Simulation summary

| formula | symmetry | system | lab value | functional | remark | result |
|---|---|---|---|---|---|---|
| HfZr2SnTe8 | Cm | - | - | rev-vdW-DF2 | doubtful: it includes the strain energy of another functional's geometry | formation energy -0.67 eV per atom |
| L10 NiFe | P4/mmm | started as Cmmm | Fe0.5Ni0.5 (alloy, Fm-3m): ordered moment = 2.6 μB (for Fe, neutron diffraction and magnetometry) | GGA-PBE | - | density of states N(E) averaged over approximately E_F ± 0.2 eV 0.620 states/eV per atom; Fermi-surface average of v_F 4.559 10⁵ m/s; spin polarization around the Fermi energy -28.96 %; largest local magnetic moment (spin contribution) 2.564 μB |
| SbVSe4 | - | ultrathin sheet, +0.8% uniaxial strain in its plane, at right angles to a shortest lattice vector | - | HSEsol | - | theoretical VBM–CBM gap 0.00 eV |
| trizinc diantimonide | Pn-3m | - | Zn3Sb2 (phase not stated): density = 6.3 g/cm³ | r²SCAN | - | mass per unit volume 5.899 g/cm3; nearest-neighbor distance averaged over all atoms 2.719 Å; lattice parameter a 6.279 Å; Sb-site bond length averaged over the 6 nearest neighbours 2.719 Å |
| AlB3N3P | P3m1 | - | - | PBE+D3(BJ) | - | cell volume per atom 10.9 Å³/atom |
| Sc2CaHfO6 | R3 | - | - | GGA-PBEsol | - | m_e* 2.27 m_0 |
| pyrite-type stannic oxide | Pa-3 | - | SnO2 (P42/mnm): shear modulus = 101.8 GPa (single crystal, average of measured elastic constants), Young's modulus = 230 GPa (typical, dense ceramic), Poisson's ratio = 0.29 (298 K); SnO2 (rutile, P42/mnm): longitudinal speed of sound = 7.02 km/s, transverse speed of sound = 3.75 km/s (polycrystal) | GGA-PBEsol | - | polycrystalline shear modulus in the Voigt-Reuss-Hill approximation 105.3 GPa; VRH Young's modulus 271.0 GPa; E − E_rutile 80.57 meV/atom; Poisson's ratio from the Hill-averaged bulk and shear moduli 0.286; isotropic aggregate V_P 6.865 km/s; polycrystalline transverse sound velocity 3.755 km/s |
| fcc calcium metal | Fm-3m | at 1 GPa | Ca (Fm-3m) at ambient pressure: volume = 43.34 Å³/atom (diffraction) | MACE-MPA-0 (machine-learned potential) | - | cell volume per atom 40.2 Å³/atom |
| In2B3P5 | Fmm2 | at 0.5 GPa | - | LDA | - | density of states N(E) averaged over approximately E_F ± 0.2 eV 0.084 states/eV per atom |
| rock-salt titanium monocarbide | - | - | shear modulus = 182 GPa (cubic, 293 K, polycrystal average from single-crystal data), Young's modulus = 450 GPa, C11 = 500 GPa, C12 = 113 GPa (cubic, single crystal, 298 K), C44 = 177 GPa (single crystal) | AM05 | - | density of states N(E) averaged over approximately E_F ± 0.2 eV 0.150 states/eV per atom; polycrystalline shear modulus in the Voigt-Reuss-Hill approximation 191.9 GPa; VRH Young's modulus 465.2 GPa; C11 560.9 GPa; C12 123.3 GPa; C44 175.8 GPa |
| CaLaAlO4 | I4mm | - | - | HSE06@PBE | - | theoretical VBM–CBM gap 4.89 eV |
| wurtzite aluminium phosphide | P63mc | - | - | GLLB-SC | - | orientationally averaged effective hole mass (harmonic average) 0.509 m_0 |
| Cu6Hg3As4S12 | R3 | -2% uniaxial strain along [0001] | unstrained Cu6Hg3As4S12 (aktashite, R3): a = 13.73, c = 9.329 Å, density = 5.5 g/cm³ | GGA-PBEsol | - | lattice parameter a 13.71 Å; lattice parameter c 9.063 Å; mass per unit volume 5.631 g/cm3; nearest-neighbor distance averaged over all atoms 2.292 Å; minimum first-shell distance around S 2.234 Å; largest S–ligand distance in the first coordination shell 2.568 Å |
| laitakarite (Bi4Se3) | R-3m | - | volume = 30.08 Å³/atom (diffraction) | GFN1-xTB (tight binding) | - | cell volume per atom 27.5 Å³/atom |
| Pd2Te2SeS | P3m1 | P3m1 order with 25% unlike pairs | - | GGA-PBE | - | theoretical VBM–CBM gap 0.00 eV |
| CrWB2 | Amm2 | -1.2% biaxial strain in the (100) plane | - | LDA | - | lattice parameter a 2.998 Å; lattice parameter b 2.993 Å; lattice parameter c 8.014 Å; mass per unit volume 11.89 g/cm3; nearest-neighbor distance averaged over all atoms 2.005 Å; minimum first-shell distance around B 1.794 Å |
| Al4PAs3 | Cm | - | - | HSE | - | theoretical minimum direct energy gap 2.519 eV |
| CuHf | Pm-3m | - | - | LDA | doubtful | magnetic moment per atom 0.00 Bohr magnetons per atom |
| ZrSi3O8 | P-4m2 | - | - | r²SCAN | - | theoretical minimum direct energy gap 5.278 eV |
| zinc-blende ZnS | F-43m | - | - | Stillinger-Weber (force field) | - | relative total energy (R3m phase taken as zero) 0.00 meV/atom |
| AgAu2VO4 | C2/c | - | - | PBE+U | - | largest local magnetic moment (spin contribution) 0.000 μB |
| 1T-HfSe2 | P-3m1 | - | - | LDA | without LO-TO splitting | highest optical phonon frequency at Γ 221 cm-1 |
| InVTe4 | P-6m2 | spins alternating (0001) planes | - | LDA | - | density of states N(E) averaged over approximately E_F ± 0.4 eV 0.726 states/eV per atom; largest local magnetic moment (spin contribution) 1.068 μB |
| ordered KSn0.5Ge0.5Cl3 | Pm | +1.5% biaxial strain in the (100) plane | - | LAK | doubtful | orientationally averaged effective hole mass (harmonic average) 0.896 m_0 |
| WVO4 | P-6m2 | - | - | PBE+U | - | density of states N(E) averaged over approximately E_F ± 0.2 eV 0.063 states/eV per atom; spin polarization around the Fermi energy 49.73 %; largest local magnetic moment (spin contribution) 1.134 μB |
| Nb2TaCN2 | I4mm | - | - | SevenNet-l3i5 (machine-learned potential) | - | formation energy -0.83 eV per atom |
| Pb2MgS2Se | P-3m1 | +1% biaxial strain in the (0001) plane | - | GGA-PBEsol | - | lattice parameter a 4.074 Å; lattice parameter c 10.00 Å; mass per unit volume 6.719 g/cm3; nearest-neighbor distance averaged over all atoms 2.840 Å; minimum first-shell distance around Pb 2.958 Å; largest Pb–ligand distance in the first coordination shell 3.004 Å |
| Co2PdSi6 | P-3m1 | - | - | GGA-PBE | - | cell volume per atom 13.9 Å³/atom |
| ordered In0.5Al0.5N | Cm | +1.5% uniaxial strain along [100] | - | RPBE | - | m_e* 0.15 m_0 |
| B2NP | R3m | -1% biaxial strain in the (0001) plane | - | GFN1-xTB (tight binding) | - | cell volume per atom 8.8 Å³/atom |
| ordered Sn0.5Ge0.5O2 | Pmmm | - | - | rSCAN | - | orientationally averaged effective hole mass (harmonic average) 1.640 m_0 |
| YbMn2Sb2 | P-3m1 | - | - | WC | - | magnetic moment per atom 0.00 Bohr magnetons per atom |